Calculated properties

Q: What does LDA give for tetragonal SrC<sub>2</sub> in P4<sub>2</sub>/mnm, #136?
A: The mean atomic volume is 19.3 Å3/atom.
When SrC2 (I4/mmm) is measured, the volume is 19.09 Å³/atom (diffraction).

Q: What does rigid-ion Morse (force field) give for A-Gd<sub>2</sub>O<sub>3</sub> ([1-100]–[0001] shear strain: +2.25%)?
A: The softest optical mode frequency at q = 0 (negative if unstable) is 87.96 cm⁻¹.

Task: estimate the r²SCAN result for tetragonal Hf<sub>4</sub>CoZn in P4/mmm, #123.
Answer: mean atomic volume 18.4 Å3/atom

Task: estimate the r2SCAN+D3(BJ) result for hexagonal ordered WSe<sub>1.5</sub>Te<sub>0.5</sub> in P-6m2, #187 (remark: doubtful).
Answer: harmonic average of the effective mass of holes over crystal directions 0.767 mₑ